| Formula | Symmetry | System | Functional | Remark | Result | experiment |
|---|---|---|---|---|---|---|
| IrWS | Pmn21 | - | LDA | - | volumetric mass density 13.35 g cm⁻³; average nearest-neighbor distance 2.332 angstrom; lattice constant a 3.675 angstrom; lattice parameter b 5.583 angstrom; unit cell dimension c 4.948 angstrom; ⟨dNN⟩ (W site, 4-fold coordination) 2.486 angstrom | - |
| ideal beta-cristobalite GeO₂ | Fd3̄m, no. 227 | (110) in-plane biaxial strain of +2% | AM05 | - | volume per atom 21.9 Å3/atom | unstrained GeO2 (P42/mnm): volume = 9.20 Å³/atom (diffraction) |
| InCe₃ | Pm3̄m, no. 221 | - | PBEsol | - | ΔHf -0.15 eV per atom | - |
| PdCo₂RuSi₈ | Pmmm, no. 47 | - | r²SCAN+rVV10 | - | DOS near EF (about ±0.4 eV) 0.277 states/eV per atom | - |
| VTiNb₂O₈ | Cm, no. 8 | - | PBEsol | - | ΔHf -2.67 eV per atom | - |
| InAl5P3As3 | Cm | - | LDA | - | calculated lowest direct bandgap 1.269 eV | - |
| alpha-Bi₂Se₃ | - | - | PBE+D3(BJ) | - | ΔHf -0.40 eV per atom | formation enthalpy = -145.5 kJ/mol, or -0.3016 eV/atom (298.15 K) |
| Zn2SeS | P-4m2 | +2% biaxial strain in the (001) plane, other dimensions held | GW (G0W0@PBE) | - | calculated band gap 2.48 eV | - |
| gamma-Si₃N₄ | Fd3̄m, no. 227 | biaxially strained by +1.5% in the (001) plane, cell otherwise fixed | PBEsol | - | electron effective mass 0.38 mₑ | Si3N4 (amorphous): electron mass = 0.5 m_e (film, approximate value) |
| Al₃Ga₂As₅ | R3m, no. 160 | - | PBEsol | - | hole effective mass mh* harmonically averaged over directions 0.155 mₑ; isotropic shear modulus μ (Hill approximation) 40.93 GPa; VRH-averaged elastic modulus E 103.0 GPa; elastic constant C11 133.6 GPa; elastic constant C12 44.14 GPa | - |
| SnInLiO₄ | Pmc2₁, no. 26 | - | PBE | - | electron effective mass 0.27 mₑ | - |
| NbPb₂AlO₆ | Pmm2, no. 25 | - | r²SCAN | - | ΔHf -2.40 eV per atom | - |
| Zr₂SnSr₃O₉ | Cmmm, no. 65 | at 12 GPa | MACE-MPA-0 (machine-learned potential) | - | volume per atom 13.5 Å3/atom | - |
| InZr₂C MAX phase | - | (0001) in-plane biaxial strain of +3% | r²SCAN | - | lattice constant a 3.465 angstrom; unit cell dimension c 14.81 angstrom; volumetric mass density 6.674 g cm⁻³; average nearest-neighbor distance 2.553 angstrom; shortest bond length from Zr to its first coordination sphere 2.340 angstrom; largest Zr–ligand distance in the first coordination shell 2.340 angstrom | unstrained InZr2C (MAX phase, P63/mmc): a = 3.34, c = 14.91 Å; unstrained InZr2C (P63/mmc): density = 7.1 g/cm³ |
| GeSnS₂Se₂ | - | two-dimensional structure, in-plane strain: +2.4%, biaxial | PBE+D3(BJ) | - | electron affinity (EA) 5.68 eV | - |
| AlGa₂As₃ | P3m1, no. 156 | (0001) in-plane biaxial strain of +0.8% | GW (G0W0@PBE) | - | calculated band gap 1.03 eV | - |
| PtRhFe₂B₄ | Pm, no. 6 | - | SCAN | - | calculated band gap 0.00 eV | - |
| AsNbO₄ | Pna2₁, no. 33 | uniaxial strain ε = +0.8% along [001] | PBEsol | doubtful | hole effective mass mh* harmonically averaged over directions 5.447 mₑ | - |
| MoP | P6₃/mmc, no. 194 | uniaxial strain ε = -1.5% along [11̄00] | r²SCAN | doubtful | density of states at the Fermi level 0.419 states/eV per atom | - |
| Ag₂TeO₃ | C2/m, no. 12 | uniaxial strain ε = -2% along [100] | HSE06@PBE | - | calculated band gap 2.50 eV | - |
| Sr₆SiGeO₂ | Pmma, no. 51 | ordered Pmma structure with 67% unlike-atom pairs | PBE | - | calculated band gap 0.22 eV | - |
| In8Te2Se3S3 | Pm | - | PBE+D3(BJ) | - | ΔHf -0.46 eV per atom | - |
| HfBaSi₃O₉ | P6̄c2, no. 188 | - | r²SCAN | - | volume per atom 14.2 Å3/atom | volume = 14.20 Å³/atom (diffraction) |
| GeSi₂O₆ | C2, no. 5 | (001) in-plane biaxial strain of -0.8% | PBEsol | - | volume per atom 12.9 Å3/atom | - |
| MoTiN₂ | P6̄m2, no. 187 | (0001) in-plane biaxial strain of +1% | PBEsol | - | strain perpendicular to the (0001) plane -0.369 % | - |
| GeSi₃O₈ | P2/m, no. 10 | uniaxial strain ε = -2.4% along [100] | PBEsol | - | largest Ge–ligand distance in the first coordination shell 1.913 angstrom; avg. transverse strain εT 0.702 % | - |
| WTaTi | Imma, no. 74 | uniaxial strain ε = -2.4% along [001] | EAM (force field) | - | volume per atom 18.0 Å3/atom | - |
| InSc₂BN₄ | R3̄m, no. 166 | - | PET-OMAD-S (machine-learned potential) | - | ΔHf -0.58 eV per atom | - |
| GaLuO3 | Imm2 | - | r²SCAN+D3(BJ) | - | volume per atom 11.1 Å3/atom | - |
| NbSe₂ | - | two-dimensional structure | AM05 | - | ΔHf -0.88 eV per atom | - |
| MgZnO2 | P-6m2 | -1.5% biaxial strain in the (10-10) plane | r²SCAN+D3(BJ) | - | electron effective mass 0.28 mₑ | - |
| Cu3Au-type Pt₃Mn | - | at 12 GPa | PET-OMat-S (machine-learned potential) | - | volume per atom 14.3 Å3/atom | Pt3Mn (Pm-3m) at ambient pressure: volume = 14.83 Å³/atom (diffraction) |